Computed values

DFT-r2SCAN predicts that interstitial P in indium(III) phosphide (charge -1, C2 symmetry, local vibrational mode: the highest of 4 found about its light atoms, mainly a stretch of P-P) (remark: may depend on the cell's size and k-points) has a fraction of the mode's kinetic energy localized on the defect's P atom of 0.49, a squared amplitude of the mode's normalized mass-weighted eigenvector on one P atom 2.17 Å from the defect's P of 0.48 and a vibration angle of the defect's P atom from a ⟨110⟩ direction of 20 °. r2SCAN+rVV10//rev-vdW-DF2 gives the dissociation of adsorbed TiI into adsorbed Ti and I on the Al-terminated Al3Ti(110) surface precovered with 10.7 C per nm² (cell cross-section 1.4 nm^2) (remark: the same calculation in rev-vdW-DF2 missed its lab check on clean surfaces' barriers; the surface itself rearranges; the layer has a lower arrangement that the search missed; may include a further rebuilding of the surface) an intrinsic activation energy of the surface step, from the adsorbed reactant of 0.26 eV. DFT-r2SCAN predicts that an O vacancy with added F near the interface of Si4O5N2 on Si(001) (1.5 Å into the amorphous Si4O5N2 from interface 1) (remark: one site in one model; the passivant doesn't stay bonded at the defect; not checked against measurements) has an E_bind(F) referenced to F interstitial 4.7 Å deep in a-Si4O5N2, EF = EC of Si, positive for binding of 0.32 eV. DD-PBE0 on HSE06 geometries gives Mn on the La site in hexagonal lanthanum(III) oxide (charge +1, spin 3/2, about Cs symmetry, nucleus: Mn with 4 O at 1.76 to 1.83 Å, part of the defect and with the most spin) (remark: this charge is never the stable one) a Voronoi spin population of the atom of 2.778 electrons. PBEsol ΔSCF on r2SCAN+rVV10 geometries gives a Si atom (in C3H9Si; bonded to 3 C, and to O of the surface) of reacted SiMe3Cl (split into C3H9Si (on O) and Cl (on Pt)) on Pt(111) with a quarter monolayer of O adsorbed at fcc hollows in a (2×2) pattern (adsorbed at a surface density of 0.94 × 10¹⁴ per cm²) (remark: its lab check passed, but had no case like this; other products may be lower) a Si 2p3/2 binding energy (referenced to the Fermi level, calibrated to one measured line) of 99.98 eV. r2SCAN+rVV10 predicts that zinc-blende-type Zn0.67Mg0.33O alloyed with Hf, with cation-site fractions of 4.17% Hf and 4.17% compensating vacancies (relaxed lattice parameters and positions (zero stress), one Zn28Mg16Hf2O48 SQS, no configurational averaging) has an ECN(O) of 3.8 and a mean interatomic distance from O to its bonded neighbors of 1.966 Å. DFT-r2SCAN predicts that near-interface H interstitial in Si2N2O/Si(001) (1.0 Å deep in the Si from interface 1, bonds to 1 Si at charge +1 vs. 1 Si at charge -1) (remark: one site in one model; includes a wider rearrangement of the stack; its depth differs with its charge; the same calculation in HSE06 missed its lab check) has a disproportionation energy U_eff for 2 D^q → D^(q+1) + D^(q−1), q = 0 of -2.22 eV. DFT-r2SCAN predicts that a Ru interstitial in cubic ordered Ga0.75Al0.25P (space group P-43m, cubic) (alloy with ordered site occupancies) (remark: the spin is unsure; a lower state may be missing) has a Ru local moment for q = 0 (PAW sphere) of 1.41 μB and a Ru local moment for q = -1 (PAW sphere) of 0.70 μB. HISS gives Tc on the Ti site in rutile (titania) (total magnetic moment 3 μB for q = 0 and 2 μB for q = -1) (remark: depends on the cell's size) a generalised configuration coordinate offset ΔQ between the 0 and -1 charge states of 1.64 amu^½ Å and a peak atomic displacement for the 0/-1 charge-state pair of 0.12 Å. PBEsol on r2SCAN geometries predicts that dissolved V in Ta2C (space group P-3m1) (rich limits set by the pure elements or spontaneous vacancies, ignoring other compounds) (remark: not checked against measurements) has a Ta-rich equilibrium activation enthalpy of interstitial diffusion, with its most stable site as the zero of energy of 7.77 eV and a C-rich equilibrium activation enthalpy of interstitial diffusion, with its most stable site as the zero of energy of 8.77 eV. LAK with a full core hole on r2SCAN geometries predicts that an O atom (of a hydroxyl; neighbours In at 2.11 Å (which has 5 O), In at 2.25 Å (5 O), In at 2.31 Å (6 O); H at 0.989 Å; 0.99 Å from the defect) at interstitial H (charge +1; as a hydroxyl; nearest metals In at 2.5 Å, In at 2.6 Å, Ga at 2.6 Å, In at 2.6 Å and In at 2.7 Å) in amorphous indium-gallium oxide (2:1 In:Ga) (remark: such values missed their lab check; a learned potential made the glass) has a ΔE_onset (O K-edge XAS, relative to the same atom without the defect) of 2.32 eV and an O K-edge XAS centroid shift vs. the same atom in the defect-free structure of 0.81 eV. PBEsol on HSE06 geometries gives Sb on the N site in aluminum nitride (charge +1, spin 1/2, about C3v symmetry, nucleus: Al with 4 N at 1.87 to 2.12 Å, 1 Sb at 2.55 Å and 3 Al at 2.61 Å, 2.55 Å from the atom with the most spin) (remark: the isotropic part lacks core polarization) an a_iso(²⁷Al) of -9.40 MHz and an axial part b of the aluminum-27 hyperfine interaction (A∥ = A_iso + 2b) of 7.51 MHz. r2SCAN with half a core hole gives an O atom (neighbours Ga at 1.85 Å (which has 4 O), Ga at 1.95 Å (5 O), Zn at 2.10 Å (4 O), In at 2.24 Å (5 O); 2.92 Å from the defect) at an O vacancy (charge +2; the missing O was bonded to 2 In and 1 Ga; nearest metals In at 2.6 Å, In at 2.6 Å, Zn at 2.8 Å, In at 2.9 Å and Ga at 3.1 Å) in amorphous InGaZnO4 cooled from the melt at 270 K/ps (smeared by 1 eV, energy axis anchored to the peak position measured for ZnO) (remark: such values missed their lab check; a learned potential made the glass) an E_onset (O K-edge, σ = 0.25 Mb) of 532.70 eV, a center of mass of the O K-edge XAS spectrum between 528 and 548 eV of 539.09 eV, an O K-edge XAS peak position (1st of 2 peaks) of 535.3 eV and an O K-edge XAS peak position (peak 2 of 2) of 542.7 eV. HSE06-D3(BJ)//r2SCAN+rVV10 with a ωB97M-V cluster correction gives the etch step (*Ge)2(*GeH)Ge(OH) + HCl(g) → (*Ge)2GeCl(OH) + *GeH2 (HCl breaking the Ge-Ge dimer bond) on Ge(100)-(2×1), with one OH and one H on each dimer, and every OH on the same side of the row (at the Ge that starts bonded to O at 1.80, Ge at 2.44, Ge at 2.45 and Ge at 2.51 Å, whose 2.51 Å bond breaks, 1.28 nm² cell) (remark: r2SCAN+rVV10 missed its lab check on barriers; a higher saddle may lie on the way; a lower path may exist; a proton is already shared or passed in the adsorbed state) an activation energy from the adsorbed state of 1.87 eV. r2SCAN+rVV10 gives a shorted MFM stack of RuAl(110)/o-Hf0.5Zr0.5O2(001) (Pca21)/RuAl(110) (8 cation planes thick, ordered alloy, CsCl-type RuAl strained to fit the film, abrupt single-domain model, polarization counted from cubic fluorite, with 1/2 O removed for each outermost cation at its top interface, polarized away from the top interface, at the interface that the polarization points away from) (remark: not checked against measurements) an areal number density of film O to electrode Al contacts of 3.8 per nm², a minimum distance between O in the film and Al in the electrode of 1.83 Å, a mean contact distance between the film's oxygen and the electrode's aluminum atoms of 1.85 Å, an areal number density of film O to electrode Ru contacts of 6.3 per nm², a minimum distance between O in the film and Ru in the electrode of 2.16 Å and a mean contact distance between the film's oxygen and the electrode's ruthenium atoms of 2.23 Å. HSE06 on r2SCAN geometries gives an O atom (bonded to 1 In and 2 Ga; 2.51 Å from the defect) at an O vacancy (charge +2; the missing O was bonded to 3 Ga; nearest metals Ga at 2.0 Å, Ga at 2.2 Å, Ga at 2.3 Å, Ga at 3.2 Å and In at 3.5 Å) in amorphous indium-gallium oxide (1:1 In:Ga) (remark: such values missed their lab check; a learned potential made the glass) a ¹⁷O quadrupolar coupling constant C_Q of 6.30 MHz. DFT-r2SCAN predicts that Fe migration by the vacancy mechanism in AuAl2 (space group Fm-3m) (on Al's site, paired with a vacancy of Al) (remark: this method missed its lab check; a lower path may be missing) has an activation energy of diffusion at a fixed vacancy concentration of 0.95 eV. collision-limit rate theory on ωB97M-V//ωB97X-D3(BJ) predicts that the vapor-phase ligand metathesis of ScH2Br with SiH4 giving ScH3 and SiH3Br (remark: not checked against measurements; no saddle was found, and the real rate may be far lower) has a log₁₀ of the upper-bound fraction of reactive collisions at 100 °C (infinite-pressure limit) of -20.3, a log₁₀ of the upper-bound fraction of reactive collisions at 200 °C (infinite-pressure limit) of -16.0, a log₁₀ of the upper-bound fraction of reactive collisions at 300 °C (infinite-pressure limit) of -13.2 and a log₁₀ of the upper-bound fraction of reactive collisions at 400 °C (infinite-pressure limit) of -11.2. binary-encounter-Bethe (BEB) theory on G0W0 levels//ωB97X-D3(BJ) gives gaseous IrFCl (name: chlorofluoroiridium) (remark: not checked against measurements) a total electron ionization cross section at 100 eV of 9.90 Å², a total electron ionization cross section at 200 eV of 8.20 Å², a total electron ionization cross section at 500 eV of 5.00 Å² and a total electron ionization cross section at 1000 eV of 3.08 Å². LAK on r2SCAN geometries predicts that an O atom (bonded to 4 Ga; 3.43 Å from the defect) at interstitial H (charge +1; as a hydroxyl; nearest metals Ga at 2.3 Å, Ga at 2.8 Å, Ga at 2.9 Å, Zn at 2.9 Å and Ga at 3.1 Å) in amorphous gallium-zinc oxide (5:1 Ga:Zn) (remark: such values missed their lab check; a learned potential made the glass) has a ¹⁷O quadrupolar coupling constant C_Q of 3.61 MHz. rev-vdW-DF2 gives C2H2* dissociation to CHC* + H* at the (100) surface of rhodium (remark: not checked against measurements) an energy of reaction with all species adsorbed separately of 0.09 eV. HSE06 ΔSCF on r2SCAN+rVV10 geometries gives an I atom (in H2IO3Si; bonded to Si; accepting an H bond from O) of the adsorbed product of the step O-SiH2I* + O3 → O-SiHI(OOOH)* (earlier: SiH2I2 binds at O-H and loses I as HI) on α-cristobalite SiO2(101) surface with 4.9 single silanol groups per nm² (adsorbed at a surface density of 0.61 × 10¹⁴ per cm²) (remark: not checked against measurements; the product may have lower forms) an I 3d5/2 binding energy shift relative to I bonded to Si in gas-phase SiH2I2 of -0.09 eV. r2SCAN on HSE06 geometries predicts that Ru on the Ti site in tetragonal strontium titanium oxide (charge 0, spin 1, about C1 symmetry, nucleus: O with 1 Ti at 1.92 Å, 1 Ru at 1.99 Å and 2 Sr at 2.66 Å, 1.99 Å from the atom with the most spin) (remark: some of the distortion may be the host's own) has an oxygen-17 quadrupole coupling constant (QCC) of -3.95 MHz and a Voronoi spin population of the atom of 0.042 electrons. HISS predicts that interstitial O in amorphous In-Zn oxide (In:Zn = 5:1) (at a site where it rests at charge 0 as a peroxide ion, with O bonded to Zn at 1.95 Å, In at 2.36 Å, and O bonded to Zn at 2.12 Å, In at 2.15 Å) (remark: a learned potential made the glass; not checked against measurements, and a related check on crystals missed; one site in one model; includes a lasting rearrangement of the glass) has a trap depth Ec − Et (0/2-) of 0.77 eV. r2SCAN+rVV10//rev-vdW-DF2 predicts that SiH3Cl adsorbed on Co/Si-terminated CoSi(100) precovered with 8.5 Cl per nm² (1.17 nm² cell) (remark: the same calculation in rev-vdW-DF2 missed its lab check on clean surfaces; the surface itself rearranges; an adsorbed state may be short-lived; it may split as it lands; the slab's lower magnetic state isn't used; it binds differently on the clean surface) has an adsorption energy penalty vs. the clean surface (positive = weaker binding) of 1.50 eV. r2SCAN+rVV10//rev-vdW-DF2 gives the reaction SiH3CH3* → CH3* + SiH3* on Si-terminated tetragonal WSi2(112) precovered with 12.9 O per nm² (cell cross-section 1.24 nm^2) (remark: the same calculation in rev-vdW-DF2 missed its lab check on clean surfaces' barriers; the surface itself rearranges; the layer rearranges into a higher form than its reference, and a lower one may exist; may include a further rebuilding of the surface; it binds differently on the clean surface) a ΔETS relative to the clean surface (gas-phase reference for both) of 1.92 eV. r2SCAN+rVV10 gives initially bare Si(100), with buckled dimers (p(2×2)), after adsorbing 5.1 HCl per nm² (1.18 nm² cell) (remark: a rebuilt layer, which a real surface needn't reach) a mean net atomic charge (Bader) before modification, surface Si that gains 1 added H neighbors of -0.20 e, a final-state mean Bader charge of surface silicon bonded to 1 added H of 0.75 e, an average backbond length to Si before the modification for surface Si bound to 1 of the added H (intact backbonds only) of 2.354 Å and a mean Si–Si back-bond length after modification, intact back bonds of surface Si bonded to 1 added H of 2.363 Å. DFT-r2SCAN predicts that orthorhombic Nb3B4 (space group Immm, orthorhombic) has an a-axis lattice constant of 3.1442 Å, a lattice parameter b of 3.3039 Å and a cell parameter along the c axis of 14.0933 Å. When it is measured, a = 3.137, b = 3.305, c = 14.82 Å (diffraction, on the paper's own axes). PBEsol on r2SCAN geometries predicts that Ca on the Mo site in cubic Mo3Al (space group Pm-3n, cubic) (element-rich limits at μi = μi(pure element) or where a vacancy formation energy reaches zero, other compounds neglected) (remark: not checked against measurements) has a Ca impurity formation energy in the Mo-rich limit, referenced to bulk Ca of 3.23 eV and a Ca impurity formation energy in the Al-rich limit, referenced to bulk Ca of 2.91 eV. r2SCAN+rVV10 predicts that the reaction Al-O + H2 → Al-H + H-O of one molecule with one Al-O bond in amorphous Al2SiO5 network (at the TS, representative 1.87 Å Al–O bond, attacked Al with 5 O neighbours, leaving O with 4 Al neighbours at 84°, 123°, 138° to the bond) (remark: a learned potential made the glass) has an imaginary wavenumber ν̃‡ with the spectator glass atoms fixed of 625 1/cm, an Al–O distance (attacked atom to leaving atom) of 2.92 Å, a distance of the molecule's attacking hydrogen atom from the attacked aluminum atom of 1.64 Å, a H(attacking)–H(transferred) distance of 1.64 Å and an O(leaving)–H(transferred) distance of 0.98 Å. rev-vdW-DF2//r2SCAN+rVV10 predicts that the reaction Al* + 3 F* + 2 NH3(g) → AlF(NH2)2(g) + 2 HF(g) at the added Al atom (originally bonded to 5 F) on α-AlF3(01-12) with a single AlF3 ad-unit (1.92 nm^2 surface supercell) (remark: r2SCAN+rVV10 missed its lab check on which materials etch) has an overall reaction energy per atom removed of 4.68 eV. DFT-r2SCAN gives interstitial O near the interface of SiO2 on the polar faces of 4H-SiC (4.6 Å into the 4H-SiC from interface 1, the Si face, (0001), of 4H-SiC against SiO2, bonded to 1 C + 1 Si at charge 0, bonded to 3 Si at charge -2, Fermi level at the VBM of 4H-SiC, against O2 molecules) (remark: one site in one model; a charge may be bound only by the small cell; not checked against measurements) an E^f (q = -1) of 3.33 eV.